Calculated properties

At the PET-MAD-S 1.6 (machine-learned potential) level, BaB2ZrO6 (R-3) (+2% biaxial strain parallel to (0001), zero out-of-plane strain) shows a strain energy of 9.743 meV atom⁻¹ and an average in-plane normal stress (+ tensile, − compressive) of 5.676 GPa.
At the LDA level, TiS2 (P-3m1) shows a mean atomic volume of 17.3 A^3/atom. Experiment gives it a volume of 18.96 Å³/atom (diffraction).
According to PBE+D3(BJ), In3GaSe2S2 (P3m1) (-1.5% biaxial strain in the (0001) plane) has a directional harmonic mean hole mass ⟨1/mh*⟩⁻¹ of 0.267 mₑ, a strain energy of 3.602 meV atom⁻¹ and an average in-plane normal stress (+ tensile, − compressive) of -1.432 GPa.
According to r2SCAN, CsCl-type TlI (Pm-3m) has a calculated minimum direct band gap of 2.413 eV. When TlI (Cmcm) is measured, the band gap is 2.8 eV.
According to PBEsol, AlScY2N4 (R3m) (R3m atomic arrangement with 10% mixed pairs) has a theoretical density of 5.276 g cm⁻³, an average nearest-neighbor distance of 2.274 angstrom, a unit-cell parameter a of 3.244 angstrom and a unit cell dimension c of 63.34 angstrom.
At the rev-vdW-DF2 level, Ga3InS4 (P3m1) shows a directional harmonic mean hole mass ⟨1/mh*⟩⁻¹ of 0.356 mₑ.
According to PBE, AlScO3 (Cm) has a directional harmonic mean hole mass ⟨1/mh*⟩⁻¹ of 3.238 mₑ.
According to PBE+D3, SnHgCO (R3m) has a frequency of the lowest Γ-point optical mode (negative values denote imaginary frequencies) of 36.16 cm-1.
According to PBEsol, HfSn3O8 (Pmmm) has a mean atomic volume of 12.3 A^3/atom.
According to r2SCAN, KCs (Pm-3m) (biaxially strained by -3% in the (001) plane) has a frequency of the lowest Γ-point optical mode (negative values denote imaginary frequencies) of 50.60 cm-1.
At the CHGNet 0.3.0 (machine-learned potential) level, a sheet of GeS (on the lattice of GeSe) shows a frequency of the lowest Γ-point optical mode (negative values denote imaginary frequencies) of -75.68 cm-1.
At the PBEsol level, Sn3Sc5 (P63/mcm) shows a density of states within about 0.4 eV of the Fermi energy of 0.764 states/eV per atom.
According to PBEsol, GeSi2N4 (P21/m) (-1% uniaxial strain along [010]) has a longest center-to-vertex distance in the Ge coordination polyhedron of 1.850 angstrom and an average lateral strain of 0.195 %.
At the TPSS level, HfTaNb4N6 (P3m1) shows a density of states within about 0.4 eV of the Fermi energy of 0.236 states/eV per atom.
At the PBE+D3(BJ) level, P-AuBr (biaxially strained by -0.8% in the (001) plane) shows a perpendicular strain ε⊥ along the (001) normal of 1.066 %.
At the LDA level, Sn2Si2CGe3 (Amm2) shows a density of states within about 0.2 eV of the Fermi energy of 0.123 states/eV per atom.